Computed values

* Mo (molybdenum), (111) surface plane, 6.4 Å film: revPBE work function Φ 3.3 eV [lab value: work function 4.4 eV (single crystal, (111) face, thermionic emission)]
* MoP₃TaW(112̄0) in #156, 4.8 Å film: r2SCAN work function Φ 4.6 eV
* CoNi₂Si₆(101̄0) in #164, 9.9 Å film: PBE work function Φ 4.8 eV
* hexagonal close-packed potassium(0001), 11.7 Å film: PBE+D3(BJ) work function Φ 2.4 eV [lab value: K (Im-3m): work function 2.26 eV]